Calculated properties

FeAlF5 [Immm], +1.5% uniaxial strain along [010] / PBEsol / lattice constant a: 3.575 Å / lattice constant b: 6.293 Å / unit-cell edge length c: 7.481 Å / density: 3.509 g cm⁻³ / mean distance to the closest neighbouring atom: 1.831 Å / d$_{min}$(Fe–first shell): 1.931 Å; vs expt.: FeAlF5 (Immm): a = 3.557, b = 6.203, c = 7.429 Å (diffraction, on the paper's own axes)
GeSb$_4$Se$_4$ [P$\bar{3}$m1, #164] / PBEsol (remark: doubtful: it includes the strain energy of another functional's geometry) / ΔE$_f$: -0.18 eV per atom